Calculated properties

compound	symmetry	system	functional	remark	result	expt.
Cd6S2Se3Te	Cm	-0.8% biaxial strain in the (001) plane	r²SCAN	-	average volume per atom 28.5 Å³/atom	-
Ba3La3O9Y	R3	-	HSE06+BSE	-	RI at 589 nm (incl. excitons) 2.074	-
NbP2	C2/m	(001)-plane biaxial strain: +3%, cell clamped out of plane	HSE03	-	energy relative to the unstrained structure 34.94 meV/atom; average in-plane stress (tensile positive) 10.52 GPa	-
AsBaCuOSr	P-1	-	r²SCAN	-	average volume per atom 23.0 Å³/atom	-
MgZrAu	P-62m	-	SevenNet-l3i5 (machine-learned potential)	-	C44 33.53 GPa; ν_VRH 0.424; isotropic aggregate VP 3.739 km s⁻¹; transverse acoustic velocity vT in polycrystalline form 1.358 km s⁻¹; ΘD (elastic) 168.2 K	-
HfIn4Rh6Ti	Amm2	-	vdW-DF-C09	-	DOS within ~0.4 eV of EF 0.502 states/eV per atom	-
Pu4S3Se	Pm-3m	under biaxial strain of +2.4% in the (001) plane	SCAN+rVV10	-	DOS within ~0.2 eV of EF 3.409 states/eV per atom; spin polarization around the Fermi energy 94.43 %; largest local magnetic moment (spin contribution) 5.570 Bohr magnetons	-
tetragonal AgGaS2	-	(100)-plane biaxial strain: +3.6%, cell clamped out of plane	r²SCAN	-	calculated band gap 1.32 eV	unstrained AgGaS2 (I-42d): band gap = 2.56 eV
pyrochlore-type O7Sc2Si2	-	-	PET-OMat-S (machine-learned potential)	-	lowest optical phonon frequency at Γ (imaginary shown as negative) -53.16 cm⁻¹	-
BeCd3S2Se2	R3m	-	LAK	doubtful: it includes the strain energy of another functional's geometry	formation enthalpy -0.82 eV/atom	-
BeSiSr	Pnma	-	TASK	-	DOS within ~0.4 eV of EF 0.163 states/eV per atom	-
Ga2GeO6Zn	R3	-	WC	-	me* 0.22 m0	-
D022 Pt3V	-	-	MS-PBEl	-	net magnetic moment μ 0.24 μB per atom	saturation moment per atom = 0.025 μB (4.2 K, high-field magnetization to 150 kOe)
Ge2LaPdPt	C2	-	PBEsol	doubtful: the cells may differ in a second way, such as a distortion that only some of them made, so their differences needn't come from the stated change	ΔE vs. I-4m2 order 3.692 meV/atom	-
Cd2Te3Zn	P3m1	-	r²SCAN	-	incompressibility 43 GPa	-
fcc Li	-	-	PBEsol	-	incompressibility 14 GPa	Li (cubic, Im-3m): bulk modulus = 12.13 GPa (298 K)
Ga3La2Ni4Zn	P-4m2	uniaxial [110] strain of +2.4%	r²SCAN	doubtful	energy relative to the unstrained structure -0.286 meV/atom	-
CdCu4O8Zn	F-43m	-	PBEsol	-	average volume per atom 10.7 Å³/atom	-
CN4V5	R-3m	-	r²SCAN	-	calculated band gap 0.00 eV	-
AgGaY	C2/m	-	HSE06	-	ΘD (elastic) 300.6 K	-
GeO6Si2	C222	(001)-plane biaxial strain: +1.6%, cell clamped out of plane	PBEsol	-	energy relative to the unstrained structure 5.246 meV/atom; average in-plane stress (tensile positive) 3.740 GPa	-
AuIn5Sb6	C222	-	HLE17	-	DOS within ~0.4 eV of EF 0.432 states/eV per atom	-
Bi3O16SbV4	P2	(100)-plane biaxial strain: +1.6%, cell clamped out of plane	PBEsol	-	energy relative to the unstrained structure 2.881 meV/atom; average in-plane stress (tensile positive) 2.559 GPa	-
Co2GaIr2Ti2Zn	P-4m2	-	PET-OMat-S (machine-learned potential)	-	formation enthalpy -0.60 eV/atom	-
Fe9Mn2Pd	P4/mmm	-	SevenNet-l3i5 (machine-learned potential)	-	incompressibility 160 GPa	-
FeLaO3	P4mm	-	MGGAC	-	net magnetic moment μ 0.00 μB per atom	FeLaO3 (orthorhombic perovskite, Pnma): saturation moment per atom = 0.0088 μB (single crystal, in a saturating field, weak ferromagnetic moment of canted antiferromagnet)
C18H4Cl4As4S4	P-1	-	rVV10	-	calculated min. direct gap 0.860 eV	-
Sb2STe2	Cm	-	r2SCAN+D3(BJ)	-	formation enthalpy -0.15 eV/atom	-
Mo3Ta4	I4/mmm	-	r2SCAN-L	-	calculated band gap 0.00 eV	-
AgO2Rb5S	P4/mmm	-	MACE-MPA-0 (machine-learned potential)	-	lowest optical phonon frequency at Γ (imaginary shown as negative) 36.52 cm⁻¹	-
rutile NbO2	-	-	LDA	doubtful: it includes the strain energy of another functional's geometry	energy difference ΔE with respect to the I41/a phase 28.98 meV/atom	-
MgY2	I4/mmm	-	PBEsol	-	C13 36.92 GPa; C33 50.69 GPa; C44 41.01 GPa; ν_VRH 0.260; isotropic aggregate VP 4.358 km s⁻¹; transverse acoustic velocity vT in polycrystalline form 2.481 km s⁻¹	-